DFT results

calcium rhodium zinc phosphide (Ca₂Rh₅ZnP₂) (#127); r2SCAN; bulk modulus K 138 GPa
Sc-Cu-Zn compound Sc₂Cu₂Zn (#71); r2SCAN; bulk modulus K 97 GPa
palladium germanide (Pd₃Ge) (#63); r2SCAN; bulk modulus K 162 GPa
cesium cobalt fluoride (CsCoF₃) (#12); r2SCAN+U; bulk modulus K 48 GPa
La-Y-Ru compound LaY₃Ru (#8); r2SCAN; bulk modulus K 41 GPa
Ca-Pd-Al compound CaPdAl₃ (#62); r2SCAN; bulk modulus K 80 GPa
CaMn₃(P₂O₇)₂ (#14); r2SCAN+U; bulk modulus K 91 GPa
ZrTi2Co3 (P4/mmm); r2SCAN; bulk modulus K 148 GPa
yttrium bismuth selenide (Y₂BiSe) (#166); r2SCAN+rVV10; bulk modulus K 71 GPa
Ba2H3Br (P-3m1); r2SCAN; bulk modulus K 32 GPa
strontium rhodium germanide (SrRh₄Ge₆) (#121); r2SCAN; bulk modulus K 133 GPa
yttrium rhodium indium silicide (Y₃Rh₉In₃Si₂) (#189); r2SCAN; bulk modulus K 158 GPa
Hf3Fe2Ag (P4/mmm); r2SCAN; bulk modulus K 132 GPa
lithium samarium antimonide (Li₃SmSb₂) (#164); r2SCAN; bulk modulus K 46 GPa
AgV4S8 (Pm); r2SCAN+rVV10; bulk modulus K 55 GPa
ScCo₂SiB (#107); r2SCAN; bulk modulus K 190 GPa
platinum iridium telluride (PtIr₂Te₆) (#12); r2SCAN+rVV10; bulk modulus K 91 GPa
Zn-In-Bi compound ZnIn₂Bi (#123); r2SCAN+rVV10; bulk modulus K 50 GPa
niobium vanadium phosphide (NbVP) (#62); r2SCAN; bulk modulus K 227 GPa
CoGe2 (C2/m); r2SCAN; bulk modulus K 138 GPa
simple cubic elemental bismuth (#221); r2SCAN+rVV10; bulk modulus K 54 GPa [measured: Bi (R-3m): bulk modulus = 34.2 GPa (at 4.2 K, from ultrasonic wave velocities, on a single crystal)]
Sc5ZrC4 (C2/m); r2SCAN; bulk modulus K 118 GPa
Er-Ni-Ga compound Er₆Ni₂Ga (#71); r2SCAN; bulk modulus K 66 GPa
barium palladium antimonide (BaPdSb) (#109); r2SCAN+rVV10; bulk modulus K 60 GPa
Ag₃SiF₇ (#8); r2SCAN; bulk modulus K 42 GPa
Zr10In3Sb3 (P-62m); r2SCAN; bulk modulus K 110 GPa
W-Rh-Pt compound WRh₆Pt (#12); r2SCAN; bulk modulus K 287 GPa
Zr2N2Se (P-3m1); r2SCAN; bulk modulus K 159 GPa
HfTiCu3 (P4/nmm); r2SCAN; bulk modulus K 147 GPa
Sr-Ca-Cu compound SrCaCu₄ (#71); r2SCAN; bulk modulus K 55 GPa
Ca-Mg-Ag compound CaMg₂Ag₃ (#123); r2SCAN; bulk modulus K 57 GPa
Zr6SnSb2 (P-62m); r2SCAN; bulk modulus K 116 GPa